{"formula": "molybdenum diphosphide", "sg": "No. 36", "case": "(0 1 0) facet, 22.3 Å thick layer", "xc": "r²SCAN+rVV10", "computed band gap [eV]": 0.00, "experiment": "bulk MoP2 (orthorhombic Cmc21): band gap = 0 eV (metallic, no gap)"}